LaI2 (I4/mmm): calculated and measured properties

Resistivity at 300 K
- calculated, DFT (r2SCAN): 65.87 μΩ cm
- lab: 60 μΩ cm (298 K)
- lab: 64 μΩ cm (polycrystal, 298 K, AC potential drop)

Lattice constant a
- calculated, PBE+D3(BJ): 3.901 Å
- lab: 3.922 Å (MoSi2 type)